formula; space group; system; theory; remark; result; expt.
Cu2BeSiSe4; I-42m; -; r2SCAN+SOC; -; calculated lowest direct bandgap 0.967 eV; -
Ba2Pd2TeSe; C2/m; -; r2SCAN meta-GGA; -; "ρ 6.972 g cm⁻³; mean NN distance 2.891 Å; unit-cell parameter a 19.52 Å; unit-cell parameter b 4.627 Å; unit cell dimension c 8.026 Å; conventional unit cell angle β 114.2 degrees"; -
SnCsSbBr6; P312; -; r2SCAN meta-GGA; -; average volume per atom 43.7 Å³/atom; -
Cu2POF5; Imm2; -; DFT (PBEsol); -; electron effective mass 0.67 m0; -
InAl4As4Sb; I-4m2; -; r2SCAN meta-GGA; -; average volume per atom 25.2 Å³/atom; -
NbCrBa2S5O; I4mm; -; HSE06 hybrid DFT; "not the ground state; doubtful: it relaxed to a cell whose proportions differ from the given one's by over 8%"; calculated energy gap 0.51 eV; -
Pt2NbMg; P4/mmm; -; PET-OMat-S (machine-learned potential); -; lowest zone-centre optic mode frequency (negative when imaginary) 86.95 cm-1; -
HfScN2; P63/mmc; -; r2SCAN meta-GGA; -; "ab-plane electron-phonon resistivity at 300 K 26.57 uOhm cm; e-ph resistivity at 300 K (I ∥ c) 13.27 uOhm cm; electron-phonon interaction constant lambda 0.469; electron MFP at 300 K 6.843 nm"; -
CsAlC2O6; R-3; -; DFT-LDA; -; average volume per atom 12.4 Å³/atom; -
Li2S; Pnma; (100) in-plane biaxial strain of -0.5%; PET-OMat-S (machine-learned potential); -; average volume per atom 14.3 Å³/atom; unstrained Li2S (Fm-3m): volume 15.62 Å³/atom (diffraction)
B2 NiMn; Pm-3m; +1.5% uniaxial strain along [111]; r2SCAN meta-GGA; -; average volume per atom 12.6 Å³/atom; unstrained NiMn (Pm-3m): volume 13.23 Å³/atom (diffraction)
Ag2MgGeSe4; I-42m; in the unit cell of MgAg2SnSe4; HSE06 hybrid DFT; -; calculated lowest direct bandgap 1.099 eV; -
ordered ScSe0.5Te0.5; R3m; -; r2SCAN meta-GGA; -; room-temperature resistivity 81.2 uOhm cm; -
GaZn2Au; R3m; -; DFT (PBEsol); -; "Drude ħω_p (rms average over x, y and z) 8.220 eV; ħω_p,ab 8.532 eV; intraband plasma frequency ω_p (E ∥ c) 7.557 eV; product of resistivity and electron mean free path, averaged over directions 9.017 10⁻¹⁶ Ω m²; basal-plane resistivity scaling figure of merit (ρ_0λ) 8.472 10⁻¹⁶ Ω m²; bulk resistivity × MFP, c direction 10.35 10⁻¹⁶ Ω m²"; -
RuIrW2; P4/mmm; -; WC; -; "electronic density of states near the Fermi level (within about 0.2 eV) 0.764 states/eV per atom; mean Fermi speed 5.589 10⁵ m/s"; -
CuCdSr4P2As2; Pm; -; optB88-vdW; -; electronic density of states near the Fermi level (within about 0.2 eV) 0.410 states/eV per atom; -
Sc3InN4; P-43m; -; HSE06 hybrid DFT; -; InN–ScN mixing energy (F-43m endmembers as reference) -4.852 meV/atom; -
ErSF; P4/nmm; -; HSE12s; not the ground state; total magnetic moment per atom 1.00 μB per atom; -
CdAgSr2; Amm2; -; r2SCAN meta-GGA; -; average volume per atom 33.7 Å³/atom; -
PbSnCaTe3; Imm2; -; SCAN+rVV10; -; average volume per atom 32.8 Å³/atom; -
Au2Ti; I4/mmm; (100) in-plane biaxial strain of -1.2%; HSE06 hybrid DFT; -; calculated energy gap 0.00 eV; -
InMnGaF6; P312; -1.5% biaxial strain in the (0001) plane; HSE06 hybrid DFT; without LO-TO splitting; maximum zone-center phonon frequency (no LO-TO splitting) 513 cm-1; -
Tl2Al2TeSe3; P3m1; -; DFT (PBEsol); -; formation energy per atom -0.57 eV per atom; -
CsCl-type InPd; -; -; DFT (PBEsol); -; "electronic density of states near the Fermi level (within about 0.2 eV) 0.345 states/eV per atom; mean Fermi speed 10.05 10⁵ m/s"; -